DFT results

PBEsol predicts that CSi5 (space group C222) (+4.5% (010) biaxial strain) has a calculated band gap of 0.00 eV.

SCAN0 gives HfS3 (space group P21/m) (+3% strain along the [100] axis, no transverse cell relaxation) a calculated band gap of 2.81 eV. In the lab, unstrained HfS3 (ZrSe3 type, P21/m) shows an optical gap of 2.8 eV (optical absorption).

r2SCAN predicts that Pd7Pt3 (space group Amm2) has a calculated band gap of 0.00 eV.

HSE06 predicts that Ta6CrMo5 (space group Immm) has a calculated band gap of 0.00 eV.

MS1 gives SbSe2 (space group C2/m) (-1% (001) biaxial strain) a calculated band gap of 0.91 eV.

GW (G₀W₀@r2SCAN) predicts that CuInSSe (space group Cc) (ordering with P1 symmetry, 67% of pairs unlike) has a calculated band gap of 0.33 eV. Experiment gives CuInSSe (alloy, I-42d) a band gap of 1.2 eV.

PBEsol predicts that Se3TeTi2 (space group P-6m2) has a calculated band gap of 0.00 eV.

HSE06+D3 gives Hf2Se7TeZr2 (space group Pm) (+1.5% strain along the [100] axis, no transverse cell relaxation) a calculated band gap of 0.49 eV.

HSE06 predicts that CoPt6Sn (space group P4/mmm) (+2% biaxial strain in the (001) plane) has a calculated band gap of 0.00 eV.

r2SCAN+rVV10 predicts that As3BiRu2 (space group Pm) (remark: doubtful: the gap is so narrow that the bands may be crossed or inverted) has a calculated band gap of 0.12 eV.

HSE06 gives AgS2Te (space group Pmn21) (-1% (010) biaxial strain) a calculated band gap of 0.00 eV.

evGW0@r2SCAN gives C6H12S2 (space group P-1) (P = 1 GPa) a calculated band gap of 5.09 eV.

LDA gives Ge3N8Si3 (space group R3) (under uniaxial strain of -1.5% in the [0001] direction) a calculated band gap of 3.18 eV.

SCAN predicts that Ba2IrS6 (space group Fm-3m) has a calculated band gap of 0.00 eV.

HSE06 gives chalcopyrite CdSiAs2 (space group I-42d) (+1% uniaxial strain along [001]) a calculated band gap of 1.48 eV. Experiment gives unstrained CdSiAs2 (chalcopyrite, I-42d) a band gap of 1.55 eV (at Γ).

r2SCAN+D3(BJ) predicts that MoS8V2 (space group Cmm2) (P = 0.5 GPa) has a calculated band gap of 0.00 eV.

r2SCAN predicts that MoPdSe4 (space group P21/c) has a calculated band gap of 0.00 eV.

HSE06 gives YNi2B2 (space group Fddd) (-1% uniaxial strain along [001]) a calculated band gap of 0.00 eV.

HSE06 gives CGaTi3 (space group Pm-3m) (-3% (001) biaxial strain) a calculated band gap of 0.00 eV.

GW (G₀W₀@PBE) gives AlCu2InO4 (space group P2/m) (P = 4.5 GPa) a calculated band gap of 2.41 eV.

DD-r2SCANH predicts that C34H42N6NiS4 (space group P-1) (P = 1.5 GPa) has a calculated band gap of 2.16 eV.

HSE06 gives Ca2CdO3 (space group P-3m1) a calculated band gap of 3.87 eV.

HSE06+D3(BJ) predicts that C9H5N (space group P-1) (P = 1.5 GPa) has a calculated band gap of 3.83 eV.

PBEsol+SOC predicts that Co3Cu2Ni (space group P4mm) has a calculated band gap of 0.00 eV.

HSE06 gives AsGa8P3Sb4 (space group C2) (using the Al8AsP3Sb4 cell parameters) a calculated band gap of 1.31 eV.

HSE06 predicts that C3GeSi3Sn (space group P3m1) (under uniaxial strain of -2% in the [0001] direction) has a calculated band gap of 0.00 eV.

PBEsol+D3 predicts that C4H16B5NO11 (space group P1) (+1.5% (001) biaxial strain) has a calculated band gap of 5.76 eV.

HSE12 predicts that Ni4V2Ge5 (space group Ibam) (+2% uniaxial strain along [100]) has a calculated band gap of 0.00 eV.

PBEsol predicts that Lu6O12W (space group R-3) has a calculated band gap of 2.62 eV.

HSE06 gives SrCa3MgIn3 (space group R3m) (R3m order with 50% unlike pairs) a calculated band gap of 0.00 eV.

r2SCAN predicts that Y4Sb3S (space group Pmm2) (+1% biaxial strain in the (100) plane) has a calculated band gap of 0.00 eV.

MGGAC gives Au2InS4Tl (space group P2221) a calculated band gap of 0.25 eV.